Calculated properties

Within rSCAN, Sr2TiSnO6 (space group P4/mmm) (remark: doubtful: it includes the strain energy of another functional's geometry) is found to have a formation energy of -3.00 eV/atom.
Within SevenNet-0 (machine-learned potential), CuInSn2O6 (space group Amm2) is found to have a formation energy of -1.11 eV/atom.
FePtNi2 (space group Cmmm) was studied in revPBE (remark: doubtful: it includes the strain energy of another functional's geometry), where its formation energy equals -0.08 eV/atom.
Within PBEsol, triiron aluminide (space group Fm-3m) (remark: doubtful: it includes the strain energy of another functional's geometry) is found to have a formation energy of -0.19 eV/atom. In the lab, Fe3Al (Fm-3m) shows a formation enthalpy of -78 kJ/mol (assessed experimental data).
Within PET-MAD-S 1.6 (machine-learned potential), ScTaP2 (space group P6_3/mmc) is found to have a formation energy of -1.20 eV/atom.
Within r2SCAN, silver monoiodide (space group F-43m) (remark: doubtful: it includes the strain energy of another functional's geometry) is found to have a formation energy of -0.42 eV/atom. As measured, it has a formation enthalpy of -14.91 kcal/mol (zinc blende (γ)).
Within r2SCAN, AuScTe2 (space group R3m) (remark: doubtful: it includes the strain energy of another functional's geometry) is found to have a formation energy of -0.75 eV/atom.
Co4HfNbSi4 (space group Cmmm) was studied in PET-OMat-S (machine-learned potential), where its formation energy equals -0.66 eV/atom.